In experiments on Ca3WO6 (P21/c), the volume is 12.91 Å³/atom (diffraction). Within r2SCAN, double perovskite tricalcium tungstate is found to have a volume per atom of 13.0 A^3/atom.
Within PBE+D3(BJ), In4Se3S (space group Cm) is found to have a volume per atom of 28.6 A^3/atom.
Experiment gives VC (Fm-3m) a mean surface energy of 1.35 J/m². The (001) surface of rock-salt VC (space group Fm-3m) (16.5 Å film) was studied in LDA (remark: doubtful: it includes the strain energy of another functional's geometry), where its surface energy σ equals 1.75 J/m².
Within rev-vdW-DF2, a two-dimensional structure of GeBi2SeTe3 (space group R3m) (thickness 1 layer) is found to have a mean distance to the closest neighbouring atom of 2.969 Å, a height difference Δz between the highest and lowest atoms of 11.10 Å and a unit-cell parameter a of 4.236 Å.
Within PBE, SnSi (space group F-43m) is found to have a shear modulus (VRH average) of 37.38 GPa, an E_Hill of 91.57 GPa, a ΔH_mix from the Fd-3m end members Si and Sn of 150.5 meV per atom, a Poisson's ratio (Voigt–Reuss–Hill average) of 0.225, a polycrystalline longitudinal sound velocity of 4.913 km/s and a transverse sound velocity vt of the polycrystalline aggregate of 2.928 km/s.
A neutral vacancy on the C sublattice (VC) in ZrHfCO (space group R3m) (calculated in a cell of 28 atoms) was studied in PBEsol, where its average outward relaxation of the first-neighbor shell around the defect equals 0.037 Å and its largest displacement of a host atom equals 0.058 Å.
A neutral vacancy on the Se sublattice (VSe) (site 2 of 4) in PtTiSe4 (space group P-3m1) (calculated in a cell of 36 atoms) was studied in PBE+D3(BJ), where its N(E) within ~0.4 eV of EF equals 0.337 states/eV per atom.
the Te8S (100) surface (space group C2) (slab thickness = 3.7 Å) was studied in PBE (remark: doubtful: it includes the strain energy of another functional's geometry), where its surface energy σ equals 0.16 J/m².
In3As2P (space group Cmc2_1) was studied in PBEsol, where its shear modulus (VRH average) equals 27.14 GPa, its E_Hill equals 70.45 GPa, its Poisson's ratio (Voigt–Reuss–Hill average) equals 0.298, its empirically estimated Vickers hardness equals 4.098 GPa, its polycrystalline longitudinal sound velocity equals 4.201 km/s and its transverse sound velocity vt of the polycrystalline aggregate equals 2.254 km/s.
Within PBEsol, the Y2Si3N4O3 (100) surface (space group P-42_1m) (slab thickness = 7.6 Å) is found to have an EA of 2.97 eV.
The (110) surface of RbNaF2 (space group P4/mmm) (13.2 Å film) was studied in r2SCAN, where its EA equals 0.51 eV.
Vanadium replacing Ti (4-fold site) in zirconium titanate (space group Cm) (25% V-doped) was studied in LDA, where its total spin magnetic moment of the cell equals 1 μ_B and its largest atomic spin magnetic moment equals 0.984 μ_B.
Within PET-OMAD-S (machine-learned potential), SnCs4Te3S (space group R3m) is found to have a ΔHf of -0.86 eV/atom.
Zr replacing Ti (ZrTi) in Al3GaTi4 (space group Pmmm) (1 out of 16) was studied in AM05 (remark: doubtful: it includes the strain energy of another functional's geometry), where its ΔE_sub equals 0.05 eV.
In the lab, Al0.5Ga1.5O3 (alloy, monoclinic beta, C2/m) shows a band gap of 5.15 eV (film, XPS energy loss onset). Within PBEsol, Sn replacing Al (SnAl) in Ga3AlO6 (space group R3) (1 out of 4) is found to have a theoretical maximum bandgap in the neighbourhood of the Fermi energy of 2.633 eV and a theoretical energy gap between occupied and unoccupied states of 0.000 eV.
Li5Mg (space group P-62m) was studied in PBEsol, where its ΔHf equals -0.02 eV/atom.